Ba3B2Ti3O12 in P-62m, +0.8% biaxial strain in the (0001) plane
functional: DFT (r2SCAN)
calculated energy gap: 2.65 eV

Sr3SeTe2 in Immm
functional: DD-PBE0
calculated energy gap: 2.86 eV

orthorhombic Bi$_{5}$Sn$_{2}$Hf$_{4}$Sb in Fmm2
functional: HSE03
cell volume per atom: 25.4 Å³/atom

rhombohedral In$_{2}$Ga$_{2}$AsSb$_{3}$ in R3m
functional: DFT-PBEsol
formation energy from the elements: -0.08 eV/atom

rhombohedral Li$_{2}$RbPBr$_{6}$ in R$\bar{3}$
functional: SCAN+rVV10
remark: doubtful
hole effective mass m$_{h}$* harmonically averaged over directions: 2.587 m0

half-Heusler NbFeBi in F-43m
functional: DFT-PBEsol
lowest Γ-point phonon frequency excluding acoustic modes (imaginary reported as negative): 181.9 cm^-1
mean high-frequency relative permittivity: 26.20
mean κ$_{lat}$ (T = 300 K): 20.18 W/mK
average lattice thermal conductivity of the isotopically pure crystal at 300 K: 20.20 W/mK
orientationally averaged refractive index in the long-wavelength limit: 5.119
signed birefringence (n$_{ε}$ − n$_{ω}$): 0.000

β-Ge$_{3}$N$_{4}$ in P6$_{3}$/m
functional: r²SCANh
calculated E$_{g}$^dir: 3.590 eV

YCo2Ag in P4/mmm
functional: MACE-MPA-0 (machine-learned potential)
remark: without LO-TO splitting
top zone-centre optical mode: 201 cm^-1

trigonal PdTe$_{2}$ in P$\bar{3}$m1, under uniaxial strain of +2% in the [11$\bar{2}$0] direction
functional: SevenNet-l3i5 (machine-learned potential)
remark: without LO-TO splitting
top zone-centre optical mode: 158 cm^-1

rhombohedral SnCaTe$_{2}$ in R$\bar{3}$m, lattice fixed to that of SrSnTe$_{2}$
functional: DFT-PBEsol
calculated energy gap: 1.04 eV

cubic CoIrMnSi in F$\bar{4}$3m, under 12 GPa pressure
functional: HISS
lowest Γ-point phonon frequency excluding acoustic modes (imaginary reported as negative): 229.6 cm^-1

hexagonal CdRbP in P6$_{3}$/mmc
functional: PET-OMAD-S (machine-learned potential)
lowest Γ-point phonon frequency excluding acoustic modes (imaginary reported as negative): 44.52 cm^-1
mean κ$_{lat}$ (T = 300 K): 1.634 W/mK
lattice thermal conductivity κ$_{⊥}$ (normal to c) at 300 K: 1.954 W/mK
lattice contribution to the c-axis thermal conductivity at 300 K: 0.992 W/mK
average lattice thermal conductivity of the isotopically pure crystal at 300 K: 1.648 W/mK

cubic CuBa$_{4}$ in Pm$\bar{3}$m
functional: SevenNet-0 (machine-learned potential)
Hill shear modulus: 5.50 GPa
E$_{VRH}$: 14.76 GPa
elastic constant C$_{11}$: 24.26 GPa
elastic constant C$_{12}$: 11.13 GPa
elastic constant C$_{44}$: 4.89 GPa
isotropic Poisson ratio (VRH): 0.341

LiMgBi in R-3m
functional: PET-OMat-S (machine-learned potential)
remark: without LO-TO splitting
top zone-centre optical mode: 276 cm^-1

rhombohedral In$_{2}$Ag$_{6}$Ca$_{3}$Sr in R3m
functional: DFT (r2SCAN)
formation energy from the elements: -0.33 eV/atom

Cd8Se5Te3 in P3m1
functional: DFT (r2SCAN)
lattice parameter a: 4.452 Å
c-axis lattice parameter: 29.07 Å
D$_{calc}$: 5.582 g cm⁻³
mean nearest-neighbour distance: 2.697 Å

cubic Ag$_{7}$Ir in Fm$\bar{3}$m, biaxial ε$_{∥}$ = +3%, (001) plane
functional: WC
density of states N(E) averaged over approximately E$_{F}$ ± 0.2 eV: 0.405 states/eV per atom

monoclinic Ga$_{2}$PSb in C2/m
functional: hybrid DFT (HSE06)
remark: doubtful: it includes the strain energy of another functional's geometry
formation energy from the elements: 0.01 eV/atom

tetragonal AlInP$_{2}$ in P$\bar{4}$m2, biaxial ε$_{∥}$ = +2%, (001) plane
functional: GFN1-xTB (tight binding)
cell volume per atom: 24.1 Å³/atom

cubic HgBe$_{3}$S$_{4}$ in P$\bar{4}$3m
functional: DFT (r2SCAN)
hole effective mass m$_{h}$* harmonically averaged over directions: 0.534 m0
frequency of the highest optical mode at Γ in the computed cell: 550.8 cm^-1
ΔE$_{mix}$ vs. F$\bar{4}$3m BeS and F$\bar{4}$3m HgS: 108.3 meV atom⁻¹

hexagonal InTi$_{2}$P in P6$_{3}$/mmc
functional: DFT-PBEsol
formation energy from the elements: -0.79 eV/atom

NbRh in P4/mmm, -0.8% biaxial strain in the (100) plane
functional: hybrid DFT (HSE06)
cell volume per atom: 15.2 Å³/atom
experiment: unstrained NbRh (P4/mmm): volume = 15.38 Å³/atom (diffraction)

tetragonal AlZr$_{2}$Hf in P4/mmm
functional: rVV10
lowest Γ-point phonon frequency excluding acoustic modes (imaginary reported as negative): 142.1 cm^-1

MgHf2O5 in Cmcm
functional: DFT-PBEsol
cell volume per atom: 13.2 Å³/atom